DFT results

We ran PBEsol on rhombohedral ordered Hg0.4Cd0.6O (space group R3m) and found that its cell volume per atom is 17 Å^3/atom.
We ran r2SCAN on LaCe2Fe3Ge9 (space group Fmm2) (+0.5% biaxial strain in the (001) plane) and found that its cell volume per atom is 18 Å^3/atom.
When Ru3Ga2B2 (space group Cmmm) (+2.4% uniaxial strain along [001]) is calculated with PET-OMAD-S (machine-learned potential), the cell volume per atom is 11 Å^3/atom.
In experiments on GaN (P63mc), the volume is 11.52 Å³/atom (diffraction). When B1 GaN is calculated with GFN1-xTB (tight binding), the cell volume per atom is 11 Å^3/atom.
When tetragonal NbCrW (space group P-4m2) is calculated with r2SCAN, the cell volume per atom is 16 Å^3/atom.
Experiment gives C2H8FN4O4P (Cc) at ambient pressure a volume of 9.40 Å³/atom (120 K, diffraction). When monoclinic C2H8FN4O4P (space group Cc) (at 1.5 GPa) is calculated with rVV10 (remark: doubtful: the cell isn't fully relaxed), the cell volume per atom is 9 Å^3/atom.
We ran r2SCAN on hexagonal Zr6GaSi (space group P-6m2) and found that its cell volume per atom is 20 Å^3/atom.
We ran r2SCAN on trigonal Zr3Ta2AlC2 (space group P3m1) and found that its cell volume per atom is 17 Å^3/atom.
We ran MACE-MPA-0 (machine-learned potential) on orthorhombic HfPt6Ag (space group Amm2) and found that its cell volume per atom is 16 Å^3/atom.
We ran rev-vdW-DF2 on hexagonal Ge3Pb2C3 (space group P-6m2) and found that its cell volume per atom is 23 Å^3/atom.
When monoclinic Sr2IrAl2 (space group C2/m) is calculated with MACE-MPA-0 (machine-learned potential), the cell volume per atom is 27 Å^3/atom.
When orthorhombic SnClF3 (space group Cmcm) (at 3 GPa) is calculated with rVV10, the cell volume per atom is 16 Å^3/atom.
We ran r2SCAN on tetragonal CsRb2MnO4 (space group I-42m) (at 1 GPa) and found that its cell volume per atom is 21 Å^3/atom.
Experimentally, unstrained Zr3O (R-3c) has a volume of 17.83 Å³/atom (diffraction). When Zr3O (space group P6322) (-1.5% biaxial strain in the (11-20) plane) is calculated with BEEF-vdW, the cell volume per atom is 18 Å^3/atom.
When tetragonal Ag2ZnSnS4 (space group I-42m) (at 4.5 GPa) is calculated with PET-OMAD-S (machine-learned potential), the cell volume per atom is 21 Å^3/atom.
When Y3NiZn2Al3 (space group P-62m) (-1% uniaxial strain along [0001]) is calculated with PBEsol, the cell volume per atom is 19 Å^3/atom.